Simulation summary

Experimentally, AgBiO3 (R-3) has a = 5.641, c = 16.118 Å (ilmenite-type, 296 K, neutron powder diffraction) and a density of 8.18 g/cm³ (ilmenite-type, 296 K, from unit cell, neutron powder diffraction). DFT (r2SCAN) predicts that rhombohedral AgBiO3 (silver bismuthate) in R-3 has a unit-cell parameter a of 5.682 Å, a length of lattice vector c of 15.79 Å, a mass density of 8.232 g/cc, a mean distance to the closest neighbouring atom of 2.163 Å, a shortest O–neighbor distance in the first coordination shell of 2.120 Å and a maximum first-shell O–neighbour separation r_max of 2.334 Å.
DFT (PBE) gives monoclinic Se5TaV in Pm a unit-cell parameter a of 4.957 Å, a lattice constant b of 4.710 Å, a length of lattice vector c of 8.163 Å, a mass density of 5.521 g/cc, a mean distance to the closest neighbouring atom of 2.465 Å and a lattice angle β of the conventional cell of 98.58 degrees.
DFT (PBEsol) gives Hf2ZrTiN4 in Cm (-3% biaxial strain in the (010) plane) a unit-cell parameter a of 10.10 Å, a lattice constant b of 3.216 Å, a length of lattice vector c of 5.298 Å, a mass density of 10.83 g/cc, a mean distance to the closest neighbouring atom of 2.135 Å and a shortest Hf–neighbor distance in the first coordination shell of 2.140 Å.
PBE+D3(BJ) gives trigonal S3TeZr2 in P3m1 (+3% biaxial strain in the (0001) plane) a unit-cell parameter a of 3.702 Å, a length of lattice vector c of 12.11 Å, a mass density of 4.694 g/cc, a mean distance to the closest neighbouring atom of 2.648 Å, a shortest S–neighbor distance in the first coordination shell of 2.539 Å and a maximum first-shell S–neighbour separation r_max of 2.625 Å.
When unstrained Ta2C (P-3m1) is measured, a = 3.106, c = 4.946 Å (293 K, diffraction) and the density is 15.1 g/cm³ (298 K). DFT (PBEsol) gives α-Ta2C in P-3m1 (-2% biaxial strain in the (0001) plane) a unit-cell parameter a of 3.036 Å, a length of lattice vector c of 4.983 Å, a mass density of 15.61 g/cc, a mean distance to the closest neighbouring atom of 2.163 Å, a shortest Ta–neighbor distance in the first coordination shell of 2.163 Å and a maximum first-shell Ta–neighbour separation r_max of 2.163 Å.
DFT (PBEsol) gives orthorhombic MoO6W in Amm2 a unit-cell parameter a of 7.392 Å, a lattice constant b of 5.487 Å, a length of lattice vector c of 5.517 Å, a mass density of 5.577 g/cc and a mean distance to the closest neighbouring atom of 1.789 Å.
PBE+U gives monoclinic Cr2MnO8V in C2/m a unit-cell parameter a of 9.961 Å, a lattice constant b of 8.984 Å, a length of lattice vector c of 6.877 Å and a lattice angle β of the conventional cell of 106.6 degrees.
DFT (PBE) predicts that hexagonal AsCr2P in P-6m2 (at 6 GPa) has a unit-cell parameter a of 3.445 Å, a length of lattice vector c of 5.501 Å, a mass density of 6.164 g/cc, a mean distance to the closest neighbouring atom of 2.399 Å, a shortest As–neighbor distance in the first coordination shell of 2.458 Å and a maximum first-shell As–neighbour separation r_max of 2.458 Å.